Calculated properties

hybrid DFT (HSE06) gives orthorhombic CaIrO$_{3}$ in Cmcm a calculated band gap of 0.72 eV. Experimentally, it has a band gap of 0.34 eV (post-perovskite, resistivity).
DFT (r2SCAN) predicts that triclinic Sc$_{2}$Zr$_{5}$GeSe$_{14}$ in P$\bar{1}$ has an E of 54 GPa.
DFT (PBEsol) gives the (0001) surface of Cr2AlC MAX phase in P63/mmc (no spin) a specific surface energy of 2.59 J/m^2.
HSEsol gives tetragonal LiZnGa$_{3}$As$_{4}$ in P$\bar{4}$2m a calculated band gap of 1.12 eV.
DFT (r2SCAN) gives LaPS4 in I41/acd a density of 3.27 g cm⁻³, an energy relative to competing phases of -141 meV/atom and an energy of cohesion of 4.52 eV/atom.
the study of a defect in HSE06 (with r2SCAN's lattice and size correction) predicts that Ga on Sn's site in ZnBeSnSiN4 in Pc has a HSE06 acceptor ionisation energy of the defect, measured from the top of the valence band of 0.51 eV and a HSE06 energy separation between the deepest defect level and the nearest band edge of 0.51 eV.
an optimally tuned hybrid (PBE-based, with a spin-orbit correction) gives triclinic Li$_{3}$Y$_{7}$Ge$_{2}$S$_{8}$ in P1 a calculated smallest vertical gap minus fundamental gap at the optimally tuned hybrid level of 0.01 eV.
DFT (r2SCAN) gives the (11-26) surface of MnTi3Te6 in R-3 a specific surface energy of 0.32 J/m^2.
DFT (r2SCAN) gives perovskite CaRhO3 in Pnma a maximum local moment m$_{max}$ of 0.50 μB, a magnetic polarization J of 0.21 T, a magnitude of the spin polarisation P at the Fermi energy of 100 % and an energetic preference for ferromagnetism over the lowest-lying alternative ordering of 28 meV per magnetic atom.
r2SCAN+U predicts that monoclinic NiMo$_{2}$O$_{7}$ in P2$_{1}$ has a mean atomic volume of 16.6 A^3/atom.
DFT (PBEsol) predicts that rhombohedral Sc$_{2}$SiTe in R$\bar{3}$m has a magnetic moment per atom of 0.00 μ_B/atom.
DFT (r2SCAN) gives Co5Pt4 in Cmcm a formation energy per atom of -0.09 eV/atom.
DFT (r2SCAN) predicts that trigonal BaBi$_{2}$O$_{6}$ in P$\bar{3}$1m has a modulus of elasticity in shear of 32 GPa and an E of 84 GPa.
DFT (r2SCAN) gives monoclinic K$_{15}$MgSc$_{2}$In$_{13}$SnO$_{32}$ in Cm a magnetic moment per atom of 0.00 μ_B/atom.
DFT (r2SCAN) gives BaZn3(NH2)3ClF4 in P1 a stabilisation energy of the self-trapped hole relative to the delocalised hole of 1.30 eV and a hole polaron level above the VBM of 2.67 eV.
r2SCAN+rVV10 gives trigonal Ag$_{2}$Hg$_{2}$PdF$_{18}$ in P$\bar{3}$ a density of 5.67 g cm⁻³, an energy relative to competing phases of 16 meV/atom and an energy of cohesion of 2.41 eV/atom.
DFT (r2SCAN) predicts that tetragonal La$_{4}$MgSb$_{5}$ in I4/m has a formation energy per atom of -1.18 eV/atom.
hybrid DFT (HSE06) gives rhombohedral ZnScAlO$_{4}$ in R3m a calculated E$_{g}$^dir of 5.10 eV.
hybrid DFT (HSE06) predicts that monoclinic SnO(SO$_{4}$) in C2/c has a mean atomic volume of 12.7 A^3/atom.
the study of doping limits (r2SCAN, against HSE06's band edges) gives MgAl6SiAs8 in P-421m a p-type Fermi-level pinning energy above the valence-band maximum of 0.82 eV, an n-type pinning energy below the CBM of 0.65 eV and a lower of the n-type and p-type doping limits of 0.65 eV.
DFT (r2SCAN) gives Ba3CoTa2O9 in P-3m1 a density of 7.91 g cm⁻³, an energy relative to competing phases of -25 meV/atom and an energy of cohesion of 6.54 eV/atom.
DFT (r2SCAN) predicts that Cu9Sn8 in Fmm2 has a formation energy per atom of 0.02 eV/atom.
DFT (r2SCAN) predicts that rhombohedral Pd$_{8}$InB in R$\bar{3}$ has a magnetic moment per atom of 0.00 μ_B/atom.
r2SCAN+rVV10 predicts that 1T-FeTe2 in P-3m1 has a formation energy per atom of -0.03 eV/atom. In experiments on FeTe2 (Pnnm), the formation enthalpy is -17.2 kcal/mol (298 K).